PET-MAD-S 1.6 (machine-learned potential) predicts that CdAlInTe4 (I-4) has a volume per atom of 34.3 Å^3/atom.
SevenNet-l3i5 (machine-learned potential) gives Ba3TaTi2O9 (P4/mmm) a volume per atom of 13.6 Å^3/atom.
PET-MAD-S 1.6 (machine-learned potential) gives TiMo2SnSe8 (C2/m) (-1% [001] uniaxial strain) a volume per atom of 23.5 Å^3/atom.
PET-MAD-S 1.6 (machine-learned potential) predicts that GeSi9 (Cm) (-1% [010] uniaxial strain) has a volume per atom of 20.3 Å^3/atom.
GGA-PBE gives cubic CaTiO3 a volume per atom of 11.7 Å^3/atom. In experiments on CaTiO3 (Pnma), the volume is 11.17 Å³/atom (diffraction).
PET-OMat-S (machine-learned potential) gives ZrTi3O8 (P-4m2) (+0.75% [110] uniaxial strain) a volume per atom of 12.4 Å^3/atom.
r²SCAN predicts that Ga4TeSeS2 (Fmm2) (-1.5% [001] uniaxial strain) has a volume per atom of 24.4 Å^3/atom.
GGA-PBE predicts that CrReS4 (P2/m) has a volume per atom of 15.3 Å^3/atom.
GGA-PBE predicts that TaMo2Cu2Al6 (Cm) (biaxially strained by -1.6% in the (001) plane) has a volume per atom of 14.8 Å^3/atom.
r²SCAN predicts that Ta5MoN6 (P-6m2) has a volume per atom of 10.7 Å^3/atom.
GGA-PBE predicts that CuAu-I ordered InGaAs2 (P-4m2) has a volume per atom of 26.6 Å^3/atom.
PBE+D4 predicts that Ba2Al4AsP3 (P21) (-0.5% [100] uniaxial strain) has a volume per atom of 23.9 Å^3/atom.
GFN1-xTB (tight binding) predicts that W2S3Se (P3m1) has a volume per atom of 17.4 Å^3/atom.
PET-OMAD-S (machine-learned potential) gives Hf3TiC4 (Pmmm) (biaxially strained by +2% in the (001) plane) a volume per atom of 12.1 Å^3/atom.
LDA predicts that Sr2ZrSnO6 (I4/m) (+1.6% [001] uniaxial strain) has a volume per atom of 13.3 Å^3/atom.
GGA-PBE gives TiCoGe (P-62m) (biaxially strained by +0.75% in the (0001) plane) a volume per atom of 13.9 Å^3/atom.
PET-OMat-S (machine-learned potential) predicts that TiVSi4 (Amm2) (+2.4% biaxial strain in the (010) plane) has a volume per atom of 14.1 Å^3/atom.
PW91 gives Ga2AlPAs2 (P3m1) (-1.2% [0001] uniaxial strain) a volume per atom of 22.5 Å^3/atom.
GGA-PBE predicts that Sm2V17C3 (R-3m) has a volume per atom of 14.4 Å^3/atom.
GGA-PBE gives Al2CS (R3m) a volume per atom of 15.7 Å^3/atom.
PET-OMAD-S (machine-learned potential) predicts that Cd4SSe3 (Pmmm) has a volume per atom of 21.7 Å^3/atom.
rev-vdW-DF2 gives PtSi (P213) a volume per atom of 15.2 Å^3/atom. In experiments on PtSi (Pnma), the volume is 14.79 Å³/atom (diffraction).
GGA-PBEsol predicts that Pt2Ge (P63/mmc) has a volume per atom of 15.3 Å^3/atom.
GGA-PBE gives La2ScAlO6 (P4/mmm) a volume per atom of 12.3 Å^3/atom.
LDA gives KGaO2 (Fd-3m) (at p = 5 GPa) a volume per atom of 16.9 Å^3/atom. In the lab, KGaO2 (Pbca) at ambient pressure shows a volume of 15.07 Å³/atom (diffraction).
PBE+U gives CuTlSe2 (I-42d) a volume per atom of 26.7 Å^3/atom. As measured, it has a volume of 24.81 Å³/atom (diffraction).
GGA-PBEsol gives CoSbO4 (I-4m2) (+1.6% biaxial strain in the (100) plane) a volume per atom of 12.2 Å^3/atom.
optB88-vdW predicts that 1T-TiSSe has a volume per atom of 21.0 Å^3/atom.
CHGNet 0.3.0 (machine-learned potential) predicts that orthorhombic LaScO3 (Pnma) has a volume per atom of 13.6 Å^3/atom. When it is measured, the volume is 13.31 Å³/atom (diffraction).
GGA-PBEsol predicts that Pb2SSe (P4/mmm) (+3% [001] uniaxial strain) has a volume per atom of 27.7 Å^3/atom.
GGA-PBE predicts that Fe5Co4Pt2Ni3 (P4mm) (-1.5% [001] uniaxial strain) has a volume per atom of 12.0 Å^3/atom.
GGA-PBE gives Ga2Al3As5 (I-4m2) (at p = 6 GPa) a volume per atom of 21.9 Å^3/atom.